Simulation summary

A15 Mo₃Ge by r2SCAN meta-GGA -> volume 15.1 Å³/atom
HfZrTi2Se2Te6 [Pm], 1 + 1 superlattice by r2SCAN+D3(BJ) -> volume 27.7 Å³/atom
CoRhIn4 [Pmmm], 1 + 1 superlattice by DFT (PBEsol) -> volume 19.9 Å³/atom
Ca₂PtRhSi₂ [P2₁/m], 2 + 2 superlattice by DFT (PBEsol) -> volume 19.3 Å³/atom
TaW₂ [Fd3̄m] by r2SCAN meta-GGA -> volume 17.3 Å³/atom
VPdPt [Pmmn], 2 + 2 superlattice by DFT (PBEsol) -> volume 14.0 Å³/atom
Cu₂TlInSe₄ [I4̄], 1 + 1 superlattice by r2SCAN meta-GGA -> volume 25.2 Å³/atom
CsGdSeS [P2/m], 1 + 1 superlattice by DFT (PBEsol) -> volume 30.3 Å³/atom
VFe [Pm-3m] by DFT (PBEsol) -> volume 11.4 Å³/atom; vs measured: volume 12.32 Å³/atom (diffraction)
Hf2CuPd [Pmm2], 3 + 3 superlattice by DFT (PBEsol) -> volume 17.0 Å³/atom
YNiCuZn [R3m] by DFT (PBEsol) -> volume 16.4 Å³/atom
SiGeO₄ [I4̄], 1 + 1 superlattice by r2SCAN meta-GGA -> volume 15.3 Å³/atom
In₂Al₂PNSb₂ [Pmm2], 1 + 1 superlattice by DFT (PBEsol) -> volume 23.6 Å³/atom
ZrNbMo₂SiGe [P2₁], 2 + 2 superlattice by HISS -> volume 16.1 Å³/atom
Ga₄TeSeS₂ [P3m1], 2 + 2 superlattice by r2SCAN+D3(BJ) -> volume 24.4 Å³/atom
Ca₄AgAuO₆ [C2/m], 2 + 2 superlattice by DFT (PBEsol) -> volume 13.4 Å³/atom
BaSrCaMg [P4mm], 1 + 1 superlattice by DFT (PBEsol) -> volume 42.6 Å³/atom
ZrS2 [Fm-3m] by DFT (PBEsol) -> volume 19.8 Å³/atom
Nb₆InSn [Pm3̄], 1 + 1 superlattice by DFT (PBEsol) -> volume 18.1 Å³/atom
Sr₂Pt₄SnGeSi₂ [P4̄m2], 1 + 1 superlattice by r2SCAN meta-GGA -> volume 19.8 Å³/atom
Ti₂SeS [P6̄m2], 1 + 1 superlattice by DFT-LDA -> volume 15.0 Å³/atom
AgPSe [Pnma] by r2SCAN meta-GGA -> volume 22.7 Å³/atom
KRbCu₂C₄ [P4/mmm], 1 + 1 superlattice by PET-MAD-S 1.6+D3(BJ) (machine-learned potential) -> volume 23.3 Å³/atom
InAlNAs [P3m1] by PET-MAD-S 1.6 (machine-learned potential) -> volume 18.8 Å³/atom
RbScSe2 [R3m] by DFT (PBEsol) -> volume 26.7 Å³/atom
Mg₂TiVIr₂Zn₂ [P4̄m2], 1 + 1 superlattice by DFT-LDA -> volume 14.1 Å³/atom
TiPtSi₂ [Cmcm] by HSE06 hybrid DFT -> volume 15.2 Å³/atom
WC-type molybdenum mononitride [P6̄m2] by HSE06 hybrid DFT -> volume 9.8 Å³/atom; vs measured: MoN (P63mc): volume 10.01 Å³/atom (diffraction)
Ca₂Pt₂Cd [Immm] by DFT (PBEsol) -> volume 21.7 Å³/atom
Lu₆Al₂CO [P4/mmm], 1 + 1 superlattice by DFT (PBEsol) -> volume 19.7 Å³/atom
VPdIr₂Pt₂ [Cm], 2 + 2 superlattice by r2SCAN meta-GGA -> volume 14.4 Å³/atom
Lu₃PbC [Pm3̄m] by MACE-MPA-0 (machine-learned potential) -> volume 22.0 Å³/atom